Simulation summary

formula; symmetry; theory; cell volume per atom [Å³ per atom]; experimental value
AsIrTe; P2_13; r2SCAN+rVV10; 19.7; -
AsNaS2; P2_1/c; r2SCANh; 23.6; volume 23.00 Å³/atom (diffraction)